DFT results

## wurtzite ZnS (P6_3mc), uniaxial strain ∥ [11-20]: +1.2%
PET-MAD-S 1.6 (machine-learned potential) results
volume: 20 Å³ per atom
experiment: unstrained ZnS (P63mc): volume 19.81 Å³/atom (diffraction)

## MnGaF6 (R-3)
PBEsol results
volume: 12 Å³ per atom

## Ti2PdSi2 (Immm)
LDA results
volume: 14 Å³ per atom

## ZnLuNO (Pmma)
PBEsol results
volume: 13 Å³ per atom